First-principles data

[BLYP] beta-cobalt monoaluminide, under uniaxial strain of +0.75% in the [110] direction: near-Fermi-level density of states (DOS, window half-width ≈ 0.2 eV) = 0.467 states/eV per atom, polarization-averaged intraband plasma energy = 3.941 eV, directionally averaged resistivity–mean free path product = 17.30 10⁻¹⁶ Ω m², strain energy Es = 0.524 meV per atom, applied uniaxial stress (σ > 0 for tension) = 1.863 GPa
[DFT-PBE] TaAl2 (I4/mmm): near-Fermi-level density of states (DOS, window half-width ≈ 0.2 eV) = 0.640 states/eV per atom, average band velocity magnitude at EF = 5.125 10⁵ m/s
[DFT (LDA)] HfAl2 (P6/mmm) (remark: doubtful): near-Fermi-level density of states (DOS, window half-width ≈ 0.2 eV) = 0.472 states/eV per atom
[PBE+rVV10L] trigonal AlPtTi2 (P3m1, no. 156), at the lattice parameters of Ti2CuAl: near-Fermi-level density of states (DOS, window half-width ≈ 0.2 eV) = 0.719 states/eV per atom
[DFT (LDA)] L12 Ir3V: near-Fermi-level density of states (DOS, window half-width ≈ 0.2 eV) = 0.568 states/eV per atom, average band velocity magnitude at EF = 4.713 10⁵ m/s
[DFT-r2SCAN] tetragonal Pt2GeSi (P4mm, no. 99): near-Fermi-level density of states (DOS, window half-width ≈ 0.2 eV) = 0.144 states/eV per atom, polarization-averaged intraband plasma energy = 4.703 eV, Drude plasma frequency for light polarized in the basal plane = 4.705 eV, free-carrier plasma energy in the c direction = 4.699 eV, directionally averaged resistivity–mean free path product = 22.47 10⁻¹⁶ Ω m², ab-plane ρ × λ = 22.92 10⁻¹⁶ Ω m²
[DFT-PBEsol] fluorite-type lanthanum dihydride (Fm-3m, no. 225), at 5 GPa: near-Fermi-level density of states (DOS, window half-width ≈ 0.2 eV) = 0.301 states/eV per atom, average band velocity magnitude at EF = 5.301 10⁵ m/s, polarization-averaged intraband plasma energy = 4.134 eV, directionally averaged resistivity–mean free path product = 15.96 10⁻¹⁶ Ω m²; vs measured: LaH2 (Fm-3m): plasma energy = 3.88 eV (film, ellipsometry)
[DFT-r2SCAN] rhombohedral calcium subnitride (Ca2N) (R-3m, no. 166): near-Fermi-level density of states (DOS, window half-width ≈ 0.2 eV) = 0.268 states/eV per atom, average band velocity magnitude at EF = 5.123 10⁵ m/s
[DFT-r2SCAN] rhombohedral magnesium germanium diphosphide (MgGeP2) (R-3m, no. 166): near-Fermi-level density of states (DOS, window half-width ≈ 0.2 eV) = 0.432 states/eV per atom, average band velocity magnitude at EF = 5.680 10⁵ m/s
[DFT-PBE] Ta3Al5 (P4/mmm): near-Fermi-level density of states (DOS, window half-width ≈ 0.2 eV) = 0.446 states/eV per atom
[WC] L12 In3Y: near-Fermi-level density of states (DOS, window half-width ≈ 0.2 eV) = 0.441 states/eV per atom, average band velocity magnitude at EF = 7.295 10⁵ m/s
[DFT-PBE] TaNbAg2 (P4/mmm) (remark: doubtful): near-Fermi-level density of states (DOS, window half-width ≈ 0.2 eV) = 0.957 states/eV per atom
[DFT (LDA)] hexagonal SnInAu2 (P-6m2, no. 187): near-Fermi-level density of states (DOS, window half-width ≈ 0.2 eV) = 0.300 states/eV per atom, average band velocity magnitude at EF = 10.64 10⁵ m/s
[DFT-r2SCAN] cubic AlAg2Sc (Fm-3m, no. 225): near-Fermi-level density of states (DOS, window half-width ≈ 0.2 eV) = 0.370 states/eV per atom, average band velocity magnitude at EF = 6.211 10⁵ m/s
[DFT-PBEsol] trigonal TaHfCN (P3m1, no. 156): near-Fermi-level density of states (DOS, window half-width ≈ 0.2 eV) = 0.198 states/eV per atom, average band velocity magnitude at EF = 5.012 10⁵ m/s, polarization-averaged intraband plasma energy = 3.884 eV, Drude plasma frequency for light polarized in the basal plane = 3.170 eV, free-carrier plasma energy in the c direction = 5.017 eV, directionally averaged resistivity–mean free path product = 19.43 10⁻¹⁶ Ω m²
[DFT-PBEsol] rhombohedral NbWC (R3m, no. 160), at the lattice parameters of WMoC: near-Fermi-level density of states (DOS, window half-width ≈ 0.2 eV) = 0.572 states/eV per atom, average band velocity magnitude at EF = 5.507 10⁵ m/s, polarization-averaged intraband plasma energy = 6.444 eV, Drude plasma frequency for light polarized in the basal plane = 6.549 eV, free-carrier plasma energy in the c direction = 6.229 eV, directionally averaged resistivity–mean free path product = 7.190 10⁻¹⁶ Ω m²
[LDA (VWN)] cubic Ni2CuSi (Fm-3m, no. 225): near-Fermi-level density of states (DOS, window half-width ≈ 0.2 eV) = 0.514 states/eV per atom, average band velocity magnitude at EF = 6.104 10⁵ m/s
[DFT-PBEsol] face-centered cubic platinum: near-Fermi-level density of states (DOS, window half-width ≈ 0.2 eV) = 1.787 states/eV per atom, average band velocity magnitude at EF = 4.305 10⁵ m/s, modulus of rigidity (Hill average) = 67.88 GPa, E_VRH = 188.9 GPa, elastic tensor component C11 = 360.1 GPa, elastic tensor component C12 = 254.8 GPa; vs measured: shear modulus = 61 GPa (polycrystal, 291 K, pure, cast), Young's modulus = 172 GPa (fcc), C11 = 348.7 GPa (single crystal, 300 K, inelastic X-ray scattering), C12 = 250.7 GPa (single crystal, 300 K)
[DFT-PBEsol] hcp Zn (P63/mmc), +1.2% biaxial strain in the (0001) plane (remark: doubtful: the average over energy may be far from the value at the Fermi level itself, and can even change the other way): near-Fermi-level density of states (DOS, window half-width ≈ 0.2 eV) = 0.217 states/eV per atom
[r2SCAN+SOC] TaNbC2 (P4/mmm): near-Fermi-level density of states (DOS, window half-width ≈ 0.2 eV) = 0.325 states/eV per atom, average band velocity magnitude at EF = 8.916 10⁵ m/s
[DFT-r2SCAN] alpha-Zr (P63/mmc), at 4 GPa: near-Fermi-level density of states (DOS, window half-width ≈ 0.2 eV) = 0.839 states/eV per atom, average band velocity magnitude at EF = 3.795 10⁵ m/s, polarization-averaged intraband plasma energy = 4.185 eV, Drude plasma frequency for light polarized in the basal plane = 4.030 eV, free-carrier plasma energy in the c direction = 4.479 eV, directionally averaged resistivity–mean free path product = 14.08 10⁻¹⁶ Ω m²
[DFT-PBE] anti-CdI2-type disilver fluoride: near-Fermi-level density of states (DOS, window half-width ≈ 0.2 eV) = 0.128 states/eV per atom
[vdW-DF-C09] trigonal Al3Pt2 (P-3m1, no. 164), under biaxial strain of -3% in the (0001) plane: near-Fermi-level density of states (DOS, window half-width ≈ 0.2 eV) = 0.170 states/eV per atom, strain energy Es = 26.49 meV per atom, average in-plane stress (tensile positive) = -9.175 GPa
[DFT (LDA)] CdSe (Fm-3m): near-Fermi-level density of states (DOS, window half-width ≈ 0.2 eV) = 0.364 states/eV per atom, average band velocity magnitude at EF = 4.162 10⁵ m/s